{"formula": "Rh-Cu-Zn-Ga compound Rh4CuZnGa2", "sg": "P4/mmm", "case": "Sn-for-Ga substitution (SnGa) (site 2 of 2), 1 in 8", "xc": "r2SCAN", "lattice constant a [Å]": 4.229, "lattice constant c [Å]": 5.991, "mean distance from the doped site to its 8 nearest neighbours [Å]": 2.639, "change in volume per atom [%]": 1.474}
{"formula": "chalcopyrite AgAlS2", "sg": "I-42d", "case": "Ca substituting for Ag, 1 in 8", "xc": "r2SCAN", "lattice constant a [Å]": 5.820, "lattice constant c [Å]": 10.29, "mean distance from the doped site to its 4 nearest neighbours [Å]": 2.707, "change in volume per atom [%]": 2.640}
{"formula": "Y-Ga-Al compound Y6Ga2Al", "sg": "P-62m", "xc": "r2SCAN", "lattice constant a [Å]": 7.943, "lattice constant c [Å]": 4.434, "density [g/cm³]": 4.797, "mean distance to the nearest neighbour [Å]": 3.052, "shortest distance between two atoms [Å]": 2.943}
{"formula": "quadruple perovskite NaCu3V4O12", "case": "Ni-for-Cu substitution (Ni_Cu), 1 in 6", "xc": "r2SCAN", "lattice constant a [Å]": 7.224, "mean distance from the doped site to its 4 nearest neighbours [Å]": 1.955, "change in volume per atom [%]": 0.680}
{"formula": "Co2FeAl", "sg": "Fm-3m", "case": "Ge substituting for Co, 1 in 16", "xc": "r2SCAN", "lattice constant a [Å]": 5.697, "mean distance from the doped site to its 8 nearest neighbours [Å]": 2.538, "change in volume per atom [%]": 2.019}
{"formula": "perovskite NaCoF3", "xc": "HSE06", "remark": "not the ground state", "lattice constant a [Å]": 5.613, "lattice constant b [Å]": 7.816, "lattice constant c [Å]": 5.444, "density [g/cm³]": 3.864, "mean distance to the nearest neighbour [Å]": 2.093, "shortest distance between two atoms [Å]": 2.044, "expt.": "a = 5.607 Å (powder X-ray diffraction, on the paper's own axes)"}
{"formula": "Ca2CdSbBi", "sg": "Cmc2_1", "xc": "r2SCAN", "lattice constant a [Å]": 4.680, "lattice constant b [Å]": 17.76, "lattice constant c [Å]": 7.341}
{"formula": "Bi2O2Se", "sg": "I4/mmm", "case": "In-for-Bi substitution (InBi), 25% In", "xc": "HSE06", "lattice constant a [Å]": 3.912, "lattice constant c [Å]": 12.54, "mean distance from the doped site to its 4 nearest neighbours [Å]": 2.222, "change in volume per atom [%]": 2.579}
{"formula": "delafossite AgInO2", "sg": "R-3m", "case": "Fe-for-In substitution (FeIn), 25% Fe", "xc": "r2SCAN", "lattice constant a [Å]": 3.229, "lattice constant c [Å]": 18.86, "mean distance from the doped site to its 6 nearest neighbours [Å]": 2.062, "change in volume per atom [%]": -4.202}
{"formula": "Cr-Mn-Pt compound CrMn2Pt", "sg": "P4/mmm", "case": "Cu-for-Mn substitution (CuMn), 12.5% Cu", "xc": "PBEsol", "remark": "doubtful", "lattice constant a [Å]": 3.797, "lattice constant c [Å]": 3.559, "mean distance from the doped site to its 12 nearest neighbours [Å]": 2.626, "change in volume per atom [%]": 3.999}
{"formula": "SrPtTeO6", "sg": "P312", "xc": "HSE06", "lattice constant a [Å]": 5.210, "lattice constant c [Å]": 5.414}
{"formula": "BaRh2Zn2", "sg": "I4/mmm", "xc": "PBEsol", "lattice constant a [Å]": 4.480, "lattice constant c [Å]": 9.704}
{"formula": "Nb-Rh-In compound Nb2Rh2In", "sg": "I4/mmm", "xc": "r2SCAN", "lattice constant a [Å]": 3.216, "lattice constant c [Å]": 16.32, "density [g/cm³]": 9.968, "mean distance to the nearest neighbour [Å]": 2.719, "mean distance from Nb to its 8 nearest neighbours [Å]": 2.775}
{"formula": "Au-Hf-Zr-Sn compound Au4Hf2ZrSn4", "sg": "Fmm2", "case": "Bi-for-Sn substitution (BiSn) (site 1 of 2), 1 in 12", "xc": "r2SCAN", "lattice constant a [Å]": 9.129, "lattice constant b [Å]": 9.120, "lattice constant c [Å]": 12.81, "mean distance from the doped site to its 4 nearest neighbours [Å]": 2.878, "change in volume per atom [%]": 0.653}
{"formula": "Pd5Al2", "sg": "C2/c", "xc": "r2SCAN", "lattice constant a [Å]": 12.55, "lattice constant b [Å]": 4.550, "lattice constant c [Å]": 7.215, "density [g/cm³]": 9.526, "mean distance to the nearest neighbour [Å]": 2.539, "β of the conventional cell [°]": 97.15}
{"formula": "Sr2ZnAsBi", "sg": "Cmc21", "case": "Sn substituting for Bi, 1 in 6", "xc": "r2SCAN", "lattice constant a [Å]": 4.410, "lattice constant b [Å]": 18.93, "lattice constant c [Å]": 7.454, "mean distance from the doped site to its 2 nearest neighbours [Å]": 2.637, "change in volume per atom [%]": -0.018}